First-principles data

formula; symmetry; case; theory; result; measured
PtTe2 (platinum ditelluride); Pbca, No. 61; -; r²SCAN+rVV10; E_form -0.27 eV per atom; PtTe2 (P-3m1): formation enthalpy = -81 kJ/mol (powder, 298.15 K, calorimetry)
CaMnGa2Ge; P4/nmm; -; r2SCAN; "largest local moment 3.80 μ_B; Js 0.00 T; spin polarization ratio at the Fermi energy (absolute value) 0.0 %; energy of the lowest non-ferromagnetic order relative to the ferromagnetic state -203 meV per magnetic atom"; -
CsGeF3; R3m; compare: mixture; RPBE; "GGA-RPBE atomic volume 26.70 A^3/atom; energy of formation E_f at the RPBE level -2.410 eV per atom"; -
MgSiF6; P312; -; r2SCAN; electronic contribution to the dielectric constant from r2SCAN 1.98; -